We ran PBEsol on Ge2Si [I-4m2] (-1% biaxial strain in the (001) plane) (remark: without LO-TO splitting) and found that its highest zone-center phonon frequency is 407 cm⁻¹.

When NiIn4 [I4/mmm] is calculated with PET-OMat-S (machine-learned potential) (remark: without LO-TO splitting), the highest zone-center phonon frequency is 144 cm⁻¹.

When alpha-germanium is calculated with PBE (remark: without LO-TO splitting), the highest zone-center phonon frequency is 275 cm⁻¹. Experiment gives it a highest zone-centre phonon of 300.7 cm⁻¹ (diamond, single crystal, 298 K, Raman scattering).

We ran PBEsol on MoRu₂Al [Fm3̄m] (remark: without LO-TO splitting) and found that its highest zone-center phonon frequency is 319 cm⁻¹.

We ran Tersoff (force field) on wurtzite GaAs [P63mc] (+2.4% uniaxial strain along [0001]) (remark: without LO-TO splitting) and found that its highest zone-center phonon frequency is 345 cm⁻¹. Experimentally, GaAs (P63mc) has a highest zone-centre phonon of 267 cm⁻¹ (nanostructure, Raman scattering at room temperature).

We ran MACE-MPA-0 (machine-learned potential) on B₃AlN₂Sb₂ [P3m1] (remark: without LO-TO splitting) and found that its highest zone-center phonon frequency is 930 cm⁻¹.

We ran r2SCAN on YSc₄N₅ [I4/m] (remark: without LO-TO splitting) and found that its highest zone-center phonon frequency is 576 cm⁻¹.

We ran MACE-MPA-0 (machine-learned potential) on NiPdGe₂Co₄O₈ [C2/m] (remark: without LO-TO splitting) and found that its highest zone-center phonon frequency is 690 cm⁻¹.

We ran AM05 on zinc blende cadmium sulfide ([111] axis strained uniaxially by -1%) (remark: without LO-TO splitting) and found that its highest zone-center phonon frequency is 237 cm⁻¹. When CdS (F-43m) is measured, the highest zone-centre phonon is 246 cm⁻¹ (film, 4.1 nm, 100 K, in situ resonant Raman).

When MgCdPI [P3m1] (-1% biaxial strain in the (0001) plane) is calculated with PET-OMAD-S+D3(BJ) (machine-learned potential) (remark: without LO-TO splitting), the highest zone-center phonon frequency is 398 cm⁻¹.

When HfNb [P2₁/m] is calculated with vdW-DF (remark: without LO-TO splitting), the highest zone-center phonon frequency is 177 cm⁻¹.

When gallium phosphide [F4̄3m] (keeping the InP lattice) is calculated with r2SCAN (remark: without LO-TO splitting), the highest zone-center phonon frequency is 267 cm⁻¹. Experimentally, unstrained GaP (zincblende, F-43m) has a highest zone-centre phonon of 365 cm⁻¹ (quoted experimental phonon frequency).

We ran LDA on GaInAsSb [R3m] ([0001] axis strained uniaxially by +3%) (remark: without LO-TO splitting) and found that its highest zone-center phonon frequency is 233 cm⁻¹.

We ran LDA on BaK₂S₂ [P3̄m1] (remark: without LO-TO splitting) and found that its highest zone-center phonon frequency is 211 cm⁻¹.

When Cd₅ZnS₅Se [P3m1] is calculated with PET-OMAD-S (machine-learned potential) (remark: without LO-TO splitting), the highest zone-center phonon frequency is 317 cm⁻¹.

We ran PBEsol on half-Heusler MnPtSn [F4̄3m] (pressurized to 6 GPa) (remark: without LO-TO splitting) and found that its highest zone-center phonon frequency is 199 cm⁻¹.